ordered Sn0.5Si0.5O2 (C2221, No. 20)
functional: GGA-PBEsol
volume per atom: 16 Å3/atom

ZrNb2N3 (P-3m1, No. 164)
functional: GGA-PBEsol
volume per atom: 11 Å3/atom

ordered SnS0.75Se0.25 (Imm2, No. 44), -1% uniaxial strain parallel to [100]
functional: rev-vdW-DF2
volume per atom: 25 Å3/atom

Sn2BiNbO6 (Pmm2, No. 25)
functional: revPBE
calculated band gap E_g: 1.7 eV

Sc2AlN3 (Immm)
functional: GGA-PBEsol
remark: without LO-TO splitting
highest phonon wavenumber at q = 0 (without LO–TO splitting): 625 cm⁻¹

V2WTiO8 (Pm, No. 6)
functional: GGA-PBE
volume per atom: 11 Å3/atom

cubic perovskite barium lithium hydride
functional: PBE+D4
ν_H: 0.102
polycrystalline P-wave velocity: 4.899 km s⁻¹
polycrystalline transverse sound velocity: 3.263 km s⁻¹
Debye temperature from elastic constants: 458.6 K

B4P3N (P-43m, No. 215)
functional: HSE
calculated band gap E_g: 1.4 eV

copper indium oxide (P4mm, No. 99)
functional: LDA+U
calculated band gap E_g: 0.0 eV

ordered W0.25Mo0.75Se0.75S0.75Te0.5 (Pm, No. 6), +1.5% biaxial strain parallel to (001)
functional: PBE+D3(BJ)
a-axis length: 5.735 Å
lattice constant b: 3.332 Å
lattice parameter c: 12.83 Å
volumetric mass density: 7.178 g cm⁻³
average nearest-neighbor distance: 2.493 Å
min. Mo–1NN distance: 2.411 Å

ZrTaCoSi2 (I-4m2, No. 119), -1% biaxial strain parallel to (001)
functional: GGA-PBE
D(E) averaged from about 0.2 eV below to about 0.2 eV above E_F: 0.676 states/eV per atom
spin polarization around the Fermi energy: 1.23 %
maximum local spin moment: 1.121 Bohr magnetons
E_strain: 2.676 meV per atom
average in-plane stress (σ_xx + σ_yy)/2 (tensile > 0): -2.616 GPa

ordered In0.5Al0.5Sb (R3m, No. 160)
functional: HSE06@PBE
calculated band gap E_g: 1.1 eV

CuGaAl (F-43m, No. 216)
functional: GGA-PBE
minimum optical phonon frequency ω_min at the Γ point (imaginary modes negative): 179.7 cm⁻¹

CrFeHgZn (P4mm, No. 99), under 4 GPa
functional: MS2
remark: not the ground state
net magnetization: 1.4 μ_B/atom

RuAsP (Pmn21, No. 31)
functional: HSE
calculated band gap E_g: 1.1 eV
observed: RuAsP (phase not stated): optical gap 0.8 eV (298 K, approximate, sintered powder, diffuse reflectance)

ordered PbHf0.5Ti0.5O3 (P4/mmm, No. 123), under 4 GPa
functional: WC
volume per atom: 13 Å3/atom

ordered Sn0.25Ge0.5Si0.25O2 (Immm, No. 71)
functional: GGA-PBEsol
directional harmonic mean hole mass ⟨1/m_h*⟩⁻¹: 1.319 m_e
arithmetic mean of the Voigt and Reuss shear moduli: 128.7 GPa
Hill Young's modulus E_H: 325.7 GPa
maximum zone-centre vibrational frequency of the computational cell: 831.0 cm⁻¹
energy difference ΔE with respect to the Cmmm ordered configuration: 10.89 meV per atom

Sc3Zn2InO8 (Cm, No. 8)
functional: GGA-PBE
a-axis length: 17.87 Å
lattice constant b: 3.410 Å
lattice parameter c: 5.945 Å
volumetric mass density: 4.687 g cm⁻³
average nearest-neighbor distance: 2.045 Å
lattice angle β of the conventional cell: 96.14 deg

HfN (F-43m)
functional: LAK
D(E) averaged from about 0.2 eV below to about 0.2 eV above E_F: 0.297 states/eV per atom
average band velocity magnitude at E_F: 7.896 10⁵ m/s

GeSiCSn (P3m1, No. 156), +3.6% uniaxial strain parallel to [0001]
functional: GGA-PBEsol
average strain perpendicular to the loading direction: -0.455 %

rutile titanium(IV) oxide (P42/mnm, No. 136), strained +1.5% in shear between [001] and [100]
functional: HSE03
calculated minimum direct band gap: 3.095 eV
observed: unstrained TiO2 (rutile, P42/mnm): smallest direct gap 3.2 eV

MnFeCo6 (P4/mmm)
functional: GGA-PBEsol
net magnetization: 1.6 μ_B/atom

ordered RbO3I0.5Br0.5 (R3m, No. 160), +1% biaxial strain parallel to (10-10)
functional: GGA-PBEsol
volume per atom: 18 Å3/atom

NbSn2S4Se2 (P3m1, No. 156)
functional: GGA-PBEsol
D(E) averaged from about 0.2 eV below to about 0.2 eV above E_F: 0.279 states/eV per atom

ordered Mg0.5Zn0.5Al2O4 (Cm, No. 8), +0.75% biaxial strain parallel to (001)
functional: GGA-PBE
m_e*: 0.34 m_e

BaCaSi4 (P2/m)
functional: GGA-PBEsol
avg. NN distance at the Ca site (18 neighbors): 3.588 Å

MnCuTe2 (P-3m1, No. 164)
functional: RPBE
volume per atom: 24 Å3/atom

α-lithium aluminium oxide, +0.5% biaxial strain parallel to (0001)
functional: HSE06@PBE
calculated minimum direct band gap: 8.315 eV

MnAs2O6 (P-31m, No. 162)
functional: GGA-PBE
B_0: 135 GPa

WZ gallium monoarsenide
functional: GFN1-xTB (tight binding)
volume per atom: 24 Å3/atom
observed: GaAs (F-43m): volume 22.59 Å³/atom (diffraction)

Ba2MnMoO6 (Fm-3m, No. 225)
functional: RPBE
maximum local spin moment: 3.648 Bohr magnetons
observed: ordered moment 4.04 μB (cubic rock-salt-ordered double perovskite, powder, for Mn, neutron diffraction)

Ag2PdO2 (Immm)
functional: r²SCAN
minimum optical phonon frequency ω_min at the Γ point (imaginary modes negative): 35.08 cm⁻¹